Calculated properties

* Na2GaH5 in I41/amd: r²SCAN+rVV10 (remark: the crystal is unstable) energy required to liberate one H2 molecule -0.16 eV per molecule
* Zr3Tc2Zn(10-12) slab in P-3m1: r2SCAN meta-GGA surface energy 2.11 J m⁻²
* ZrNiGa in P-62m: r2SCAN meta-GGA E_f -0.69 eV per atom
* LaPt6Ga4 in P-6m2: r2SCAN meta-GGA calculated density 14.32 g/cc, energy relative to competing phases -6 meV/atom, cohesive energy per atom 5.36 eV per atom, D(EF) 0.46 per eV per atom
* Na2ZnGeO4 in Pc: r2SCAN meta-GGA E_f -1.89 eV per atom
* Na3BeH5 in I4/mcm: r²SCAN+rVV10 mean ΔE for complete H2 loss 1.16 eV per molecule
* NaInTe2 in I4/mcm: G0W0@r²SCAN (with r²SCAN's spin-orbit coupling added) calculated energy of the minimum direct gap above Eg in G₀W₀ with SO coupling 0.27 eV
* K3O(NO2) in I4cm: HSE06 hybrid DFT calculated smallest direct gap 1.39 eV
* Cu2Cr3TiS8 in R-3m: r2SCAN meta-GGA bulk modulus B 96 GPa
* Mn3Si in I4/mmm: r2SCAN meta-GGA largest atomic magnetic moment 3.33 μB, magnetization 0.26 T, absolute value of the spin polarization at EF 77 %, FM stabilisation energy against the most favourable competing order -159 meV per magnetic atom [measured: Mn3Si (Fm-3m): ordered moment 1.72 μB (single crystal, for Mn, single-crystal neutron diffraction)]
* SrTiN2 in P4/nmm: r2SCAN meta-GGA calculated density 4.68 g/cc, energy relative to competing phases -134 meV/atom, cohesive energy per atom 5.62 eV per atom
* As16S17 in P1: r2SCAN meta-GGA V/N 28.6 Å^3/atom
* Ti3Ta2C4 in C2/m: r2SCAN meta-GGA calculated density 8.84 g/cc, energy relative to competing phases 35 meV/atom, cohesive energy per atom 7.60 eV per atom, D(EF) 0.28 per eV per atom
* LaNiAs2 in I-4m2: r2SCAN meta-GGA V/N 20.5 Å^3/atom
* ScCr(BO3)2 in R-3: HSE06 hybrid DFT calculated smallest direct gap 4.80 eV, calculated density 3.83 g/cc, energy relative to competing phases 2 meV/atom
* ordered GeSe0.75S0.25 in P-1: AMSET (on r²SCAN's bands) electron mobility in the cell 208.1 cm²/Vs, hole mobility (μh) of the cell's absorber 31.0 cm²/Vs
* tau-Co21Al2B6: r2SCAN meta-GGA E_f -0.16 eV per atom
* Gd3SbO3 in C2/m: r2SCAN meta-GGA G 45 GPa, E-modulus 118 GPa
* L21 Ni2TaGa(111) slab, no spin: r2SCAN meta-GGA vacuum work function 4.88 eV
* orthorhombic CaCl2(010) slab in Pnnm: r2SCAN meta-GGA surface energy 0.32 J m⁻²
* Ta2V3C4 in C2/m: r2SCAN meta-GGA net magnetic moment μ 0.00 μ_B/atom
* thiospinel CuTi2S4(310) slab in Fd-3m: r2SCAN meta-GGA vacuum work function 5.17 eV
* B2 HfCo in Pm-3m: r2SCAN meta-GGA calculated density 12.39 g/cc, energy relative to competing phases -169 meV/atom, cohesive energy per atom 5.96 eV per atom, D(EF) 0.38 per eV per atom
* BaCu4O4 in P4/nbm: r2SCAN meta-GGA (remark: the magnetic order is undecided) largest atomic magnetic moment 0.37 μB, magnetization 0.18 T, absolute value of the spin polarization at EF 95 %, FM stabilisation energy against the most favourable competing order 0.0 meV per magnetic atom
* MnF3 in C2/c: r²SCAN+U G 23 GPa, E-modulus 54 GPa
* NaFe4B4(100) slab in P42/n: r2SCAN meta-GGA vacuum work function 2.98 eV
* Se in R-3: HSE06 hybrid DFT calculated smallest direct gap 2.25 eV [measured: Se (P3221): smallest direct gap 1.95 eV (at an unstated temperature)]
* pyrochlore La2Hf2O7 in Fd-3m, (331) surface: r2SCAN meta-GGA (remark: may be polar) surface energy 1.42 J m⁻²
* TlInSe2 in R-3m: r²SCAN+rVV10 V/N 26.7 Å^3/atom [measured: TlInSe2 (I4/mcm): volume 27.90 Å³/atom (diffraction)]
* Hf2CoAl3 in P63/mmc: r2SCAN meta-GGA calculated density 8.56 g/cc, energy relative to competing phases 2 meV/atom, cohesive energy per atom 5.25 eV per atom, D(EF) 0.49 per eV per atom
* K4NaCl5 in R-3m: HSE06 hybrid DFT calculated electronic band gap 6.51 eV
* LiPbCl3 in Pnma: r2SCAN meta-GGA bulk modulus B 33 GPa